Experiment gives SnS2 (P-3m1) a work function of 4.81 eV (single crystal, 300 K, XPS secondary electron cutoff). Calculations on the (110) surface of SnS2 [Pa-3] (6.8 Å film) with optB88-vdW yield a work function of 5.33 eV.

Calculations on a (110) slab of B2 CoFe [Pm-3m] (slab thickness = 5.9 Å) with vdW-DF yield a work function of 4.47 eV.

With DFT (LDA), we obtain for a sheet of TlGaGe2Te2 [R3m] (2 layers) (remark: doubtful) a work function of 5.04 eV.

With DFT-PBEsol, we obtain for a (010) surface slab of BiPb (about 13 Å thick, orientation given in the ordered crystal's axes, with tin in place of the outermost lead) a work function of 3.89 eV.

Calculations on a (001) slab of FeSi-type AlPt (slab thickness = 7.3 Å) with DFT-PBEsol yield a work function of 4.61 eV.

Calculations on the (001) surface of Hf2Au [I4/mmm] (17.3 Å film) with DFT-r2SCAN yield a work function of 4.15 eV.

With DFT-PBEsol, we obtain for a (10-10) slab of Al6Co2NiRu3 [P-3m1] (slab thickness = 7.1 Å) a work function of 4.60 eV.

With DFT-PBEsol, we obtain for a (0001) slab of Fe3Re [P63/mmc] (slab thickness = 4.0 Å) (remark: doubtful) a work function of 5.14 eV.

With DFT (LDA), we obtain for a (001) slab of B32 InNa (slab thickness = 7.4 Å) a work function of 3.26 eV.

Calculations on a (010) slab of N2TiZr [Pmmn] (slab thickness = 6.6 Å) with DFT-PBEsol yield a work function of 2.58 eV.

With DFT-PBE, we obtain for a (11-20) surface slab of CuPt (~10 Å slab cut parallel to {110} of the cubic parent structure, with Ni occupying the outermost Cu sites) a work function of 4.88 eV.

With DFT-PBEsol, we obtain for a (100) slab of MoNTi [Imma] (slab thickness = 4.1 Å) a work function of 3.57 eV.

With DFT-PBEsol, we obtain for Ta substituting for Mo in a sheet of SnMoS4 (16.7% Ta) a work function of 5.97 eV.

Measurements on K (Im-3m) find a work function of 2.25 eV (mean of literature values). Calculations on a (10-10) slab of dhcp potassium [P63/mmc] (slab thickness = 16.3 Å) with DFT-PBE yield a work function of 2.40 eV.

With PBE+SOC, we obtain for a (100) surface slab of NiGe (nickel germanide) (thickness ~8 Å, Si replacing the outermost Ge atoms) a work function of 4.60 eV.

Calculations on I substituting for Se (I_Se) (next to 1 Bi and 2 Sb) in a sheet of BiSbSe2Te (substitution level 1/8) with RPBE+D3 (remark: doubtful) yield a work function of 4.43 eV.

With WC, we obtain for a (010) slab of AgAuPt2 [C2/m] (slab thickness = 8.4 Å) a work function of 4.77 eV.

With DFT-PBE, we obtain for a (11-20) slab of Ag3In [P-6m2] (slab thickness = 9.2 Å) a work function of 4.05 eV.

With DFT-PBEsol, we obtain for a (10-11) slab of Au4Cu [R-3m] (slab thickness = 10.1 Å) a work function of 5.11 eV.

Calculations on a (11-20) slab of BaPtSb [P-6m2] (slab thickness = 6.8 Å) with DFT-PBE yield a work function of 3.36 eV.

Calculations on a (10-10) slab of Al3Cu2 [P-3m1] (slab thickness = 10.8 Å) with DFT-PBE yield a work function of 4.54 eV.

In the lab, InAs (F-43m) shows a work function of 4.55 eV (300 K, photoelectric emission). With PW91, we obtain for a (001) slab of NaCl-type indium arsenide (slab thickness = 16.9 Å) a work function of 4.55 eV.

Calculations on a (100) slab of GeMgMn [P4/nmm] (slab thickness = 9.7 Å) with vdW-DF-C09 yield a work function of 4.06 eV.

Calculations on a (10-10) film of ZrN (about 8 Å thick, with Ta for the outermost Zr) with DFT (LDA) yield a work function of 4.06 eV.

With DFT (LDA), we obtain for a (100) surface slab of Ag3Mg (thickness ~8 Å, Ca replacing the outermost Mg atoms) a work function of 3.70 eV.

Calculations on a (010) slab of HTaV [Cm] (slab thickness = 8.0 Å) with WC yield a work function of 3.23 eV.

With DFT-r2SCAN, we obtain for a 2D sheet of Se4SnTi [P2/m] (thickness of 2 layers) a work function of 5.89 eV.

Calculations on a (001) slab of RhRu2 [Cmcm] (slab thickness = 4.3 Å) with DFT-r2SCAN yield a work function of 5.11 eV.

In the lab, VO2 (P21/c) shows a work function of 4.81 eV. With DFT (LDA), we obtain for a (001) slab of rutile vanadium dioxide [P42/mnm] (slab thickness = 5.4 Å) a work function of 5.34 eV.

Calculations on a (100) slab of Ga2NaZn2 [I4/mmm] (slab thickness = 5.9 Å) with DFT-PBEsol yield a work function of 3.27 eV.

Measurements on VSi2 (P6422) find a work function of 4.63 eV (photoemission in ultrahigh vacuum). Calculations on a (0001) slab of C40 vanadium disilicide [P6422] (slab thickness = 8.5 Å) with DFT-r2SCAN yield a work function of 4.09 eV.

Calculations on a (110) slab of InLiO [P4/mmm] (slab thickness = 8.3 Å) with DFT-PBE yield a work function of 3.95 eV.